We ran DFT-r2SCAN on orthorhombic K2MnP2 (space group Ibam) and found that its squared plasma energy (ħω_p)² of the majority spin channel less that of the minority channel is 4.5 eV². We ran r2SCAN+rVV10 on chalcopyrite AgGaSe2 (space group I-42d) and found that its hole effective mass in the heaviest direction is 0.84 m_e, its vertical energy spacing from the valence band edge to the next band below is 0.27 eV, its minimum CB to CB+1 separation ΔE_min around the CBM is 1.76 eV and its minimum splitting between the top two valence bands near the VBM is 0.20 eV. When hexagonal KScO2 (space group P6_3/mmc) is calculated with r2SCAN+rVV10, the V/N is 13 Å^3/atom. We ran an independent-particle absorption spectrum (r2SCAN+rVV10, shifted to HSE06's gap) on orthorhombic technetium heptoxide (space group Pbca) and found that its birefringence value (Δn) at λ = 589 nm is 0.120, its refractive index at 589 nm is 2.31 and its theoretical absorption onset offset E_onset − E_g is 0.01 eV. We ran DFT-r2SCAN on monoclinic Ba3AgAuO5 (space group C2/c) and found that its CBM effective mass is 4.55 m_e. When tetragonal SrMgAsF (space group P4/nmm) is calculated with DFT-HSE06, the theoretical minimum vertical gap between the valence and conduction bands is 2.16 eV. When Zn(NH3)CN2 (space group Fdd2) is calculated with r2SCAN+rVV10, the D_calc is 2.42 g/cm³, the energy above the convex hull of competing phases is 24 meV per atom and the E_coh is 4.11 eV per atom. We ran DFT-r2SCAN on hexagonal YGa2 (space group P6/mmm) and found that its ρ(300 K) is 28 uOhm cm. In the lab, YGa2 (P6/mmm) shows a resistivity of 48 μΩ cm (film, 295 K, four-probe). We ran DFT-r2SCAN on tetragonal CaPd2Al2 (space group I4/mmm) and found that its V/N is 19 Å^3/atom. When tetragonal Zr5HTe4 (space group I4/m) is calculated with DFT-r2SCAN, the r.m.s. velocity on the Fermi surface is 3.98 10⁵ m/s and the r2SCAN plasma frequency anisotropy ω_p,max/ω_p,mid is 1.2. We ran DFT-PBE on trigonal SnB2O3F2 (space group P31m) and found that its D_calc is 4.19 g/cm³, its energy above the convex hull of competing phases is -11 meV per atom and its E_coh is 5.76 eV per atom. We ran r2SCAN+D4 on cubic Li3HS (space group Pm-3m) and found that its D_calc is 1.66 g/cm³ and its energy above the convex hull of competing phases is 54 meV per atom. We ran DFT-PBE on CsCl-type CoBe and found that its magnetic moment is 0.2 μB/atom. When orthorhombic RbBaP (space group Pnma) is calculated with DFT-HSE06, the theoretical minimum vertical gap between the valence and conduction bands is 1.90 eV. When trigonal KLiIn2Sb2 (space group P3m1) is calculated with DFT-r2SCAN, the D_calc is 4.58 g/cm³, the energy above the convex hull of competing phases is 6 meV per atom and the E_coh is 2.53 eV per atom. When Sc2(CN2)3 (space group C2/m) (gap: own, wavelength: 589, thickness: 500) is calculated with r2SCAN with independent particles and r2SCAN's gap, the high-frequency dielectric constant ε_∞ in the independent-particle approximation is 4.67. When orthorhombic iridium monoboride (space group Cmcm) is calculated with DFT-r2SCAN, the V/N is 12 Å^3/atom. When cubic Cu3Be4As (space group Im-3m) is calculated with DFT-r2SCAN, the D_calc is 6.00 g/cm³, the energy above the convex hull of competing phases is 251 meV per atom, the E_coh is 3.61 eV per atom and the electronic density of states at the Fermi level N(E_F) is 0.13 per eV per atom. When cubic RhSbS (space group P2_13) is calculated with r2SCAN+rVV10, the D_calc is 7.71 g/cm³, the energy above the convex hull of competing phases is -135 meV per atom and the E_coh is 4.59 eV per atom. Experiment gives RhSbS (P213) a density of 7.79 g/cm³ (pyrite type, 298 K, ordered, X-ray density). When monoclinic PbGeS3 (space group Cc) is calculated with r2SCAN+rVV10 (remark: without LO-TO splitting), the ω_max(Γ) is 434 1/cm. We ran DFT-r2SCAN on cubic MgIrSb (space group F-43m) and found that its minimum over directions of the r2SCAN phonon-limited resistivity ρ at 300 K is 15.41 uOhm cm, its resistivity anisotropy ρ_max/ρ_min (r2SCAN) is 1, its r2SCAN electron-phonon resistivity at 77 K in the Ziman approximation is 3.02 uOhm cm, its temperature coefficient of the phonon-limited resistivity at 300 K in r2SCAN is 0.35 % per K, its Drude relaxation time at 300 K (r2SCAN) is 7.5 fs and its ħω_p (r²SCAN) is 6.51 eV. When Ca2La3Ge3 (space group P63/mcm) is calculated with DFT-r2SCAN, the signed spin polarisation of the current (majority +, minority −) is 36 %, the minimum directional plasma frequency is 1.16 eV, the ħω_p (largest principal component) is 1.35 eV, the ρλ product is 120.8 10⁻¹⁶ Ω m², the minimum ρλ over the transport axes is 118.2 10⁻¹⁶ Ω m² and the ρλ figure of merit along the least favorable axis is 122.1 10⁻¹⁶ Ω m². We ran r2SCAN+D4 on orthorhombic bismuth bromide (space group Cmcm) and found that its D_calc is 5.28 g/cm³ and its energy above the convex hull of competing phases is 91 meV per atom. When BiBr3 (P21/c) is measured, the density is 5.7 g/cm³ (298 K). We ran DFT-r2SCAN on Zr3In4 (space group P4/mbm) and found that its signed spin polarisation of the current (majority +, minority −) is 0.0 %, its minimum directional plasma frequency is 2.28 eV, its ħω_p (largest principal component) is 2.39 eV, its ρλ product is 25.3 10⁻¹⁶ Ω m², its minimum ρλ over the transport axes is 24.7 10⁻¹⁶ Ω m² and its ρλ figure of merit along the least favorable axis is 26.6 10⁻¹⁶ Ω m². We ran HSE06+D3 on SrSiP2 (space group I4/mcm) and found that its theoretical energy gap is 1.2 eV. When BaHgS2 (space group Pmc21) is calculated with DFT-r2SCAN, the E_form is -1.4 eV per atom. When RbBr2Cl (space group R3m) is calculated with r2SCAN with independent particles and HSE06's gap, the high-frequency dielectric constant ε_∞ in the independent-particle approximation is 3.81, the spread of the absorption onset energy E_onset between polarisations is 0.01 eV and the absorption coefficient at 589 nm is 0.00 per μm. When tetragonal Pb2Th5O12 (space group I4/mmm) is calculated with G0W0 from r2SCAN (with r2SCAN's spin-orbit coupling added), the theoretical lowest direct energy gap at the G0W0 level including spin–orbit interaction is 4.00 eV and the theoretical difference between the direct and fundamental band gaps (G0W0+SOC) is 0.29 eV. When orthorhombic LaSnI5 (space group Cmcm) is calculated with r2SCAN+rVV10, the vertical energy spacing from the valence band edge to the next band below is 0.06 eV, the minimum CB to CB+1 separation ΔE_min around the CBM is 0.52 eV, the minimum splitting between the top two valence bands near the VBM is 0.00 eV, the splitting between the spin-up and spin-down conduction band minima is 0.00 eV, the abs(E_v↑ − E_v↓) is 0.00 eV and the average in-plane electron effective mass is 0.22 m_e. We ran DFT-r2SCAN on brucite-type zinc hydroxide and found that its D_calc is 4.08 g/cm³, its energy above the convex hull of competing phases is 28 meV per atom and its E_coh is 3.62 eV per atom. Experiment gives it a density of 4 g/cm³ (CdI2 type (C6), high-pressure form, powder, synthesised above 120 kbar at 400 C). When orthorhombic LiSrAs (space group Pnma) is calculated with a calculation of effective masses (r2SCAN on HSE06+D3's structure, without spin-orbit coupling), the avg. m_h* is 0.47 m_e, the electron density-of-states effective mass is 0.65 m_e, the m*_e along the lightest axis is 0.24 m_e, the heaviest principal electron mass is 1.37 m_e, the splitting between the lowest and next conduction bands at the conduction band minimum is 0.51 eV and the hole DOS mass is 0.54 m_e. We ran DFT-r2SCAN on hexagonal LaRhCd (space group P-62m) and found that its magnetic moment is 0.0 μB/atom.